Simulation summary

DFT (r2SCAN) run on AcPtInSn2 in P4mm finished: crystal density = 9.77 g/cm3, energy relative to the most stable decomposition products = 8 meV atom⁻¹, cohesive energy of the solid = 4.38 eV per atom, density of states at the Fermi level = 0.19 per eV per atom
VASP (PBE) run on NiSi2 on Si, type B, Pt first, 1/3 Al in plane 2, doped to 3 × 10²⁰ cm⁻³ finished: electron SBH = 0.619 eV, penetration of EF into the bands of the slab = 0.041 eV, log10 of the p-type contact resistance-area product = -9.20 Ω cm²
DFT (r2SCAN) run on SrLuPd2 in Fm-3m finished: volume = 22.2 A^3/atom
DFT (r2SCAN) run on LiCl·H2O in Pmma finished: volume = 11.2 A^3/atom; vs experimental value: LiH2ClO (Cmcm): volume = 11.26 Å³/atom (173 K, diffraction)
DFT (r2SCAN) run on MgCr2Te3 in P63/mmc finished: volume = 24.6 A^3/atom
r²SCAN+rVV10 run on Cs3B2C6 (0001) in R-3m finished: specific surface energy = 0.09 J/m^2
Our DFT code (r²SCAN) run on Cu2O grown in a hydrogen ambient (10^0 bar, 900 °C, anion share 0.4) with Na at a doping level of 10^18 cm⁻³ (remark: hydrogen from H2 or its compound with the anion, whichever gives it the lower chemical potential) finished: log10(compensating charge concentration [cm^-3]) = 16.23
a calculation of Ce³⁺'s light (PBEsol ΔSCF and a learned potential's force constants) run on CaP2SO9 in P21 finished: width of each of the two Ce³⁺ emission bands at 300 K = 156 meV
DFT (r2SCAN) run on B2 NiGa in Pm-3m, interstitial C finished: single-atom carbon binding energy in the host = -2.94 eV, effective volume of one added carbon atom = 10.7 Å3, Δμ_tot of the cell upon incorporation of a single C atom = 0.00 μB
r²SCAN+rVV10 run on YSbSe in Imm2, nonmagnetic calculation finished: formation enthalpy = -1.54 eV per atom
DFT (r2SCAN) run on Pr2FeCoSi6 (010) in Cm, nonmagnetic calculation finished: specific surface energy = 1.35 J/m^2
hybrid DFT (HSE06) run on SrBiO2Cl in Cmcm finished: calculated Eg (direct) = 4.65 eV; vs experimental value: band gap = 3.5 eV (powder)
r²SCAN+rVV10 run on MgIBr in P-3m1, (10-11) surface finished: specific surface energy = 0.25 J/m^2
r²SCAN+rVV10 run on Pd3Tl2S2 in R-3m finished: calculated electronic band gap = 0.00 eV
DFT (r2SCAN) run on Sc4Pd3 in I4/mmm finished: magnetic moment = 0.00 μB per atom
DFT (r2SCAN) run on LiMgIrH6 in F-43m finished: calculated electronic band gap = 3.89 eV